First-principles data

Within PBE, InGaN2 (P3m1, no. 156) (+1.2% strain applied along the [1-100] axis) is found to have a volume of 14.0 Å³/atom. Within PBE, monoclinic KCrF3 (biaxially strained by -1.6% in the (001) plane) is found to have a volume of 15.0 Å³/atom. Measurements on unstrained KCrF3 (C2/m) find a volume of 14.55 Å³/atom (diffraction). Mg2CdPb (F-43m, no. 216) was studied in revPBE, where its volume equals 25.9 Å³/atom. Within r2SCAN, Ca2Sc2CAs2 (P-6m2, no. 187) (+3.6% strain applied along the [0001] axis) is found to have a volume of 23.9 Å³/atom. Cs2InBiBrCl5 (I4mm, no. 107) was studied in PBE, where its volume equals 39.0 Å³/atom. W2MoSi6 (C222) (+3% biaxial strain in the (001) plane) was studied in PBE, where its volume equals 14.2 Å³/atom. Al2Ga3N5 (R3m) was studied in PET-OMat-S (machine-learned potential), where its volume equals 11.3 Å³/atom. Pb7S2Se5 (Immm) was studied in PBE, where its volume equals 29.2 Å³/atom.